DFT results

| formula | space group | system | functional | V/N [A^3/atom] | experimental value |
|---|---|---|---|---|---|
| ilmenite-type LiNbO3 | R-3 | - | PBE | 11.4 | volume 11.26 Å³/atom (diffraction) |
| tetragonal SrTiO3 (strontium titanium oxide) | P4mm, No. 99 | - | SCAN | 12.0 | SrTiO3 (Pm-3m): volume 11.91 Å³/atom (diffraction) |
| tetragonal HfZr2NbO8 | P-4m2, No. 115 | pressure: 8 GPa | PET-MAD-S 1.6 (machine-learned potential) | 10.6 | - |
| tetragonal WP (tungsten phosphide) | I41md, No. 109 | uniaxial [100] strain of +1% | PBEsol | 14.4 | unstrained WP (Pnma): volume 14.39 Å³/atom (diffraction) |
| SnPbS2 | P4/mmm | - | PBEsol | 24.7 | - |
| tetragonal Mn2PdZn | P4/mmm, No. 123 | - | PBEsol | 13.7 | - |
| trigonal Li13Ge5 | P-3m1, No. 164 | - | PBEsol | 14.6 | - |
| orthorhombic TaNb3N4 | Imm2, No. 44 | (001) biaxial strain, ε = -1.2% | PBEsol | 10.3 | - |
| tetragonal LaFePtGa2 | I-4m2, No. 119 | - | PBE | 19.2 | - |
| monoclinic ScAlO3 (scandium aluminate) | Cm, No. 8 | - | PBEsol | 10.4 | ScAlO3 (Pnma): volume 9.30 Å³/atom (diffraction) |
| monoclinic Li3Co2NiO6 | C2/m, No. 12 | (001) biaxial strain, ε = +0.8% | PET-OMat-S (machine-learned potential) | 8.4 | - |
| hexagonal NbC (niobium(IV) carbide) | P-6m2, No. 187 | - | PET-OMAD-S (machine-learned potential) | 11.3 | NbC (Fm-3m): volume 11.16 Å³/atom (diffraction) |
| monoclinic Sc2InAlGaN5 | Cm, No. 8 | - | PBE | 11.0 | - |
| tetragonal Fe3Co2Cu7 | P-4m2, No. 115 | pressure: 16 GPa | PBEsol | 10.5 | - |
| α-Zn3P2 | P42/nmc | - | SevenNet-l3i5 (machine-learned potential) | 18.9 | volume 18.59 Å³/atom (diffraction) |
| PbFCl-type lanthanum oxychloride | - | (001) biaxial strain, ε = +3% | PBEsol | 19.4 | unstrained LaOCl (P4/nmm): volume 19.46 Å³/atom (diffraction) |